Computed values

compound	space group	case	functional	remark	result	measured
Fe2CoPt2Ni3	Pmm2, #25	-	EAM (force field)	without LO-TO splitting	highest-frequency Γ mode without LO–TO splitting 289 cm-1	-
Sr2MgWO6	I4/m	-1% biaxial strain in the (001) plane	PET-OMat-S (machine-learned potential)	without LO-TO splitting	highest-frequency Γ mode without LO–TO splitting 818 cm-1	unstrained Sr2MgWO6 (I4/m): highest zone-centre phonon = 857 cm⁻¹ (powder, Raman)
Al2SeS	P3m1	+4.5% biaxial strain in the (0001) plane, other dimensions held	r²SCAN+D3(BJ)	-	average distance from each atom to its closest neighbor 2.425 Å; min. Al–1NN distance 2.385 Å; longest Al–X distance (X = first-shell neighbor) 2.577 Å	-
WVSe4	P-3m1, #164	-	PBE+D3(BJ)	-	computed Eg 0.00 eV	-
ordered Ga0.75Al0.25As	P3m1, #156	+1.5% [0001] uniaxial strain, lateral dimensions fixed	DFT-PBEsol	-	average distance from each atom to its closest neighbor 2.469 Å; min. Al–1NN distance 2.465 Å; longest Al–X distance (X = first-shell neighbor) 2.496 Å	-
FeNi4S8	R-3m, #166	-	PET-OMat-S (machine-learned potential)	without LO-TO splitting	highest-frequency Γ mode without LO–TO splitting 344 cm-1	-
In2GaAlS6	P-6m2	-	DFT-r2SCAN	doubtful: it includes the strain energy of another functional's geometry	formation energy from the elements -0.80 eV atom⁻¹	-
ordered InSe0.5S0.5	R3m, #160	-	DFT (LDA)	-	compression modulus 38 GPa	-
CuSnAl2S5	P3m1, #156	-	rev-vdW-DF2	-	near-Fermi-level density of states (DOS, window half-width ≈ 0.2 eV) 0.319 states/eV per atom	-
ordered SrZr0.5Ti0.5O3	I4/m, #87	-	DFT-PBE	-	wavenumber of the lowest-lying optical phonon at the Brillouin zone centre (negative if imaginary) -38.45 cm-1; average electronic part of the relative permittivity 5.339; orientationally averaged refractive index in the long-wavelength limit 2.311; optical anisotropy Δn (ne − no) 0.017	-
SnPb2C3	Imm2, #44	-	DFT-r2SCAN	doubtful: it includes the strain energy of another functional's geometry	formation energy from the elements 1.13 eV atom⁻¹	-
ScBiAl2O6	R3, #146	+1.6% [0001] uniaxial strain, lateral dimensions fixed	PBE0	doubtful: the step to a band edge, which was taken from another method's bands, may not hold here	computed minimum direct band gap 5.185 eV	-
HfTa2WC4	R3m, #160	-	MACE-MPA-0 (machine-learned potential)	-	cell volume per atom 11.2 Å^3/atom	-
Bi2RuVO6	P4/mmm, #123	P = 8 GPa	DFT-PBEsol	-	relative volume change -3.525 %	-
HgZnPI	Pmm2, #25	+2% biaxial strain parallel to (001), zero out-of-plane strain	mBJ	-	CBM effective mass 0.24 m₀	-
Ti2PdPtSi4	Pm, #6	keeping the Ti2PdNiSi4 lattice	WC	doubtful	near-Fermi-level density of states (DOS, window half-width ≈ 0.2 eV) 0.248 states/eV per atom	-
cubic K3Sb	-	P = 1 GPa	DFT-r2SCAN	-	cell volume per atom 35.7 Å^3/atom	K3Sb (Fm-3m) at ambient pressure: volume = 38.29 Å³/atom (diffraction)
Zn3P2	Pn-3m, #224	-	DFT-r2SCAN	-	near-Fermi-level density of states (DOS, window half-width ≈ 0.2 eV) 0.074 states/eV per atom	-
Pb3ZrNb2O9	P4/mmm, #123	-	DFT-r2SCAN	-	density 8.414 g/cm3; average distance from each atom to its closest neighbor 2.203 Å; unit-cell parameter a 4.090 Å; unit-cell edge length c 12.30 Å; mean distance between the niobium site and the 6 closest atoms 2.037 Å	-
Ru	Fm-3m, #225	-	DFT-PBE	-	cell volume per atom 13.9 Å^3/atom	Ru (P63/mmc): volume = 13.57 Å³/atom (diffraction)
SrPbH4	P-6m2, #187	-	PET-OMat-S (machine-learned potential)	-	cell volume per atom 13.2 Å^3/atom	-
AgBiO2	P4mm, #99	P = 6 GPa	PBE+D3(BJ)	-	cell volume per atom 14.0 Å^3/atom	-
LiAgSnNi3O8	R3m, #160	-	DFT-PBEsol	doubtful	near-Fermi-level density of states (DOS, window half-width ≈ 0.4 eV) 0.421 states/eV per atom; spin polarization near the Fermi level 56.89 %	-
HgMnTe2	Cm, #8	-	DFT-HSE06	-	maximum atom-resolved spin moment 4.415 Bohr magnetons	-
InGa3Al2N6	R3, #146	+3% biaxial strain parallel to (0001), zero out-of-plane strain	DFT (LDA)	-	computed minimum direct band gap 1.568 eV	-
ordered Cd0.5Zn0.5S	R3m, #160	-	HSE06@PBE	-	computed minimum direct band gap 2.222 eV	-
La3Sc	Imm2, #44	uniaxially strained by -2.4% along [010]	DFT-r2SCAN	-	computed Eg 0.00 eV	-
SiGe	P3m1	-	RPBE	-	computed Eg 0.52 eV	Si0.5Ge0.5 (alloy, amorphous): optical gap = 1.45 eV (film, hydrogenated a-Si,Ge:H, about 50 at.% Ge, glow discharge, Tauc plot)
TiSiCSn	R3m, #160	-	rev-vdW-DF2	-	cell volume per atom 16.3 Å^3/atom	-
LuAu	Pm-3m, #221	keeping the MgAu lattice	DFT-PBE	-	near-Fermi-level density of states (DOS, window half-width ≈ 0.2 eV) 0.500 states/eV per atom; mean Fermi speed 7.116 10⁵ m/s	-
ordered Na0.5Li0.5S	P3m1, #156	+0.5% (0001) biaxial strain	DFT-PBE	-	CBM effective mass 0.49 m₀	-
In2GeSiO7	Cm, #8	-	revPBE	-	CBM effective mass 0.31 m₀	-